DFT results

IrPtSi2 in P21/m, (010) surface, 5.4 Å film
functional: r²SCAN
electronic density of states near the Fermi level (within about 0.2 eV): 0.406 states/eV per atom

InP (110), 12.6 Å thin film
functional: PBEsol+D3
calculated smallest direct gap: 1.067 eV
expt.: bulk InP (zinc blende, F-43m): band gap 1.34 eV (300 K)

Ga3PAs2 in P3m1, neutral As vacancy (site 1 of 2), 24-atom cell
functional: GGA-PBE
mean outward displacement of first-shell atoms from the defect site: -0.163 angstrom
maximum host-atom displacement: 0.575 angstrom

orthorhombic Mn2FeCo (010) in Immm, 3.9 Å thin film
functional: GGA-PBEsol
remark: doubtful
net spin moment: 0.66 μB per atom

cubic KNbO3 in Pm-3m
functional: PBE0@PBE
calculated energy band gap: 4.09 eV

ScTiH4 in R-3m, Zr substituting for Ti, 1 in 4
functional: GGA-PBEsol
electronic density of states near the Fermi level (within about 0.4 eV): 0.310 states/eV per atom

rhombohedral ZrNbC2 (11-20) in R-3m, 6.5 Å thin film
functional: GGA-PBE
surface energy per unit area: 3.09 J/m2

orthorhombic BeCd2SSe2 in Imm2
functional: GGA-PBE
compression modulus: 56 GPa

tetragonal TiNbCN in I-4m2, B_N (next to 4 Nb and 2 Ti), dopant: B, 25%
functional: GGA-PBE
electronic density of states near the Fermi level (within about 0.4 eV): 0.329 states/eV per atom

orthorhombic Tl2ClI in Amm2, two-dimensional crystal, 1L
functional: GGA-PBEsol
calculated energy band gap: 2.10 eV

monoclinic CsAg3S2 (100) in C2/m, 14.6 Å thin film
functional: r²SCAN
ionization potential: 4.04 eV

1T-PtS2 in P-3m1, two-dimensional crystal, 4-layer-thick film
functional: HSE06@PBE
calculated smallest direct gap: 1.567 eV

triclinic Cd2SeTe in P1, Vac_Te⁰ (site 1 of 3), supercell of 24 atoms
functional: GGA-PBEsol
mean outward displacement of first-shell atoms from the defect site: -0.127 angstrom
maximum host-atom displacement: 0.896 angstrom

Cd3HgSeS3 in Pm
functional: PW91
directionally averaged hole effective mass (harmonic mean): 0.174 m_e

trigonal Zn3SiSe in P3m1, two-dimensional crystal, 2-layer-thick film
functional: r2SCAN+D3(BJ)
remark: doubtful
WF: 4.67 eV

LiTlGe in P63mc, (10-10) surface, 3.9 Å film
functional: MACE-MPA-0 (machine-learned potential)
surface energy per unit area: 0.53 J/m2

cubic Sn3SiC4 in P-43m
functional: HSE06@PBE
calculated energy band gap: 2.43 eV

trigonal CdZnO2 (11-20) in P3m1, 16.8 Å thin film
functional: r²SCAN
E_vac − E_CBM: 4.85 eV

hexagonal CoNi (11-20) in P-6m2, 4.9 Å thin film
functional: MEAM (force field)
surface energy per unit area: 1.99 J/m2

L12 Fe3Pt in Pm-3m, Vac_Pt⁰, supercell of 32 atoms
functional: GGA-PBEsol
electronic density of states near the Fermi level (within about 0.4 eV): 1.179 states/eV per atom
spin polarization P close to the Fermi level: -39.35 %
total spin magnetic moment of the cell: 65.55 Bohr magnetons
largest single-site spin moment (m_max): 2.627 Bohr magnetons

Te in Pm-3m, (001) surface, 16.0 Å film
functional: GGA-PBE
surface energy per unit area: 0.16 J/m2

rock-salt ZrN in Fm-3m
functional: GGA-PBE
electronic density of states near the Fermi level (within about 0.4 eV): 0.339 states/eV per atom
Voigt–Reuss–Hill shear modulus: 148.7 GPa
VRH Young's modulus: 372.5 GPa
elastic constant C11: 526.0 GPa
elastic constant C12: 113.0 GPa
elastic constant C44: 119.1 GPa
expt.: shear modulus 159 GPa (NaCl type), Young's modulus 510 GPa (fcc), C11 471 GPa (rock salt), C12 88 GPa (295 K, neutron scattering), C44 138 GPa (rock salt)

monoclinic Sb4As3Br3 in C2/m, two-dimensional crystal, 2-layer-thick film
functional: r2SCAN+D3(BJ)-ATM
remark: doubtful: the gap is so narrow that the bands may be crossed or inverted
calculated smallest direct gap: 0.187 eV

orthorhombic Nb2WMoS8 in Pmm2, Ta_Mo, on 1 of 4 sublattice sites
functional: PBE+D3(BJ)
remark: doubtful
electronic density of states near the Fermi level (within about 0.4 eV): 0.459 states/eV per atom

cubic Cs2CaZnBr6 in Fm-3m
functional: GGA-PBE
compression modulus: 23 GPa

monoclinic GeSnO4 (001) in P21/c, 10.3 Å thin film
functional: GGA-PBE
ionization potential: 7.20 eV

rock-salt TiN in Fm-3m
functional: GGA-PBEsol
lattice constant a: 4.206 angstrom
density ρ: 5.523 g cm⁻³
average nearest-neighbor distance: 2.103 angstrom
closest atom–atom distance: 2.103 angstrom
expt.: a = 4.244 Å, density 5.4 g/cm³ (face-centred cubic, 298 K)

GeS, neutral S-on-Ge antisite in a sheet, 32-atom cell
functional: HSE03
remark: doubtful
ionization potential: 5.31 eV

trigonal MgZnO2 (11-20) in P3m1, 4.9 Å thin film
functional: GGA-PBE
ionization potential: 5.41 eV

Al6P5As in Pmm2, neutral H interstitial, 24-atom cell
functional: DFT-LDA
remark: doubtful
total spin magnetic moment of the cell: 0.110 Bohr magnetons
largest single-site spin moment (m_max): 0.008 Bohr magnetons

monoclinic PdCdO3 (010) in Cc, 21.3 Å thin film
functional: GGA-PBE
WF: 6.14 eV

rhombohedral In2PSb in R3m
functional: r²SCAN
electronic density of states near the Fermi level (within about 0.4 eV): 0.041 states/eV per atom